DFT results

At the PBE level, a free-standing 2D crystal of Sn2ZrS6 (tin zirconium sulfide) (on the lattice of Sn2GeS6) shows a mean NN distance of 2.572 Å, a z_max − z_min of the atomic positions of 3.020 Å and a Zr-site bond length averaged over the 6 nearest neighbours of 2.584 Å.

At the PBE level, the Ir-Co compound Ir2Co3 (No. 71) shows a mean atomic volume of 12.5 Å³ per atom.

At the SevenNet-l3i5 (machine-learned potential) level, MgCdSn2O6 (magnesium cadmium tin oxide) (No. 146) (+1% biaxial strain in the (0001) plane) shows a mean atomic volume of 12.7 Å³ per atom.

At the r²SCAN level, a free-standing 2D crystal of Sn2PtS4Se2 shows an ionization potential of 6.57 eV.

According to r2SCAN+rVV10, WMo3Te8 (tungsten molybdenum telluride) (No. 44) has a distance from tungsten to the furthest atom in its first coordination sphere of 2.726 Å.

According to PET-MAD-S 1.6 (machine-learned potential), NbTaB2 (niobium tantalum boride) (No. 123) has a wavenumber of the lowest-lying optical phonon at the Brillouin zone centre (negative if imaginary) of 169.3 cm⁻¹.

At the PET-MAD-S 1.6 (machine-learned potential) level, the Ni-Mg compound NiMg (No. 221) shows a K0 of 86 GPa.

At the PBEsol level, the Au-Cd-Pb compound Au3CdPb (No. 156) (-1% uniaxial strain along [11-20]) shows a density of states within about 0.2 eV of the Fermi energy of 0.292 states/eV per atom, an elastic strain energy of 0.070 meV atom⁻¹ and a stress along the uniaxial loading direction (positive for tension) of -0.073 GPa.

At the r²SCAN level, the Zr-Tl compound ZrTl (No. 129) shows a mean atomic volume of 23.8 Å³ per atom.

At the r²SCAN level, Sn2SiC (No. 8) shows a mean atomic volume of 22.1 Å³ per atom.

At the SevenNet-l3i5 (machine-learned potential) level, NaMgSb (P4/nmm) (-1.2% biaxial strain in the (001) plane) shows a mean atomic volume of 27.4 Å³ per atom. In the lab, unstrained NaMgSb (P4/nmm) shows a volume of 27.57 Å³/atom (diffraction).

At the PBE level, Hg2PbP2 (mercury lead phosphide) (No. 115) (at 6 GPa) shows a density of states within about 0.2 eV of the Fermi energy of 0.444 states/eV per atom.

According to PBEsol, Zr2NS (No. 166) has a density of states within about 0.2 eV of the Fermi energy of 0.388 states/eV per atom and a mean magnitude of the group velocity on the Fermi surface of 5.675 10⁵ m/s.

According to mBJ, cadmium metastannate (No. 12) has a theoretical band gap Eg of 2.60 eV. Measurements on CdSnO3 (Pnma) find a band gap of 3.0 eV (powder).

According to PW91, CsB2C6 (No. 38) has a density of states within about 0.2 eV of the Fermi energy of 0.234 states/eV per atom.

According to PBEsol, the Au-Ag-Sn compound AuAgSn3 (No. 5) has a density of states within about 0.2 eV of the Fermi energy of 0.369 states/eV per atom.